First-principles data

1. Hf1 N4 V1 Zr2 [Pmm2], magnetic moments reversed on every other (001) plane: DFT (PBE) cell volume per atom 11.4 Å³/atom
2. Sr2AlTaO6 (strontium aluminum tantalate) [P4/mmm]: DFT (PBEsol) (remark: doubtful) average electron effective mass 0.40 m_e
3. BAl3N4 [Pmm2]: GW (G0W0 from PBEsol) calculated bandgap 4.29 eV
4. P1 Tc4 V9 [P63/mmc]: DFT (PBE) net magnetization 0.00 μB per atom
5. Co2 Mn1 Pd1 [P21/m]: DFT (PBEsol) net magnetization 0.57 μB per atom
6. Ba2 Nb1 O6 Sc1 [Pmm2]: SevenNet-0 (machine-learned potential) cell volume per atom 14.7 Å³/atom
7. Al3 Mg1 [Cmmm], biaxial ε∥ = -1.5%, (001) plane: MACE-MPA-0 (machine-learned potential) (remark: without LO-TO splitting) maximum zone-center phonon frequency (no LO-TO splitting) 307 cm⁻¹
8. As5 Ga5 In1 Sb1 [P3m1]: DFT (r2SCAN) formation energy from the elements -0.38 eV/atom
9. Mn1 P2 Zr2 [P63/mmc]: DFT (PBE) cell volume per atom 16.2 Å³/atom
10. ordered AgAl0.5In0.5Te2 [I-4], +1.6% biaxial strain parallel to (001), zero out-of-plane strain: PET-MAD-S 1.6 (machine-learned potential) E_strain 4.634 meV/atom, mean in-plane stress (negative in compression) 1.389 GPa
11. SnSiO4 [P21], +1.6% biaxial strain in the (100) plane: MACE-MPA-0 (machine-learned potential) E_strain 1.377 meV/atom, mean in-plane stress (negative in compression) 0.762 GPa
12. Fe3 Ni2 [C2/m], -2.25% [001] uniaxial strain: DFT (r2SCAN) net magnetization 1.90 μB per atom; vs experiment: unstrained Fe0.6Ni0.4 (alloy, Fm-3m): saturation moment per atom = 1.82 μB
13. Na3AuCl4 [I4/mmm], on the lattice of Ag3AuCl4: DFT (PBE) nearest-neighbor distance averaged over all atoms 2.731 Å, average nearest-neighbor distance at the 6-coordinate Na site 2.801 Å
14. ordered Ga0.75Al0.25N [P3m1]: GW (G0W0 from PBEsol) calculated lowest direct band-gap energy E_dir 3.351 eV; vs experiment: Ga0.75Al0.25N (alloy, P63mc): band gap = 3.95 eV (film, 106 nm, 300 K, spectroscopic ellipsometry)
15. γ-silver iodide, biaxial ε∥ = -1.5%, (001) plane: PET-OMAD-S (machine-learned potential) E_strain 0.632 meV/atom, mean in-plane stress (negative in compression) -0.212 GPa
16. ordered Mg0.5Cd0.5SnO3 [R3]: PET-MAD-S 1.6 (machine-learned potential) cell volume per atom 12.1 Å³/atom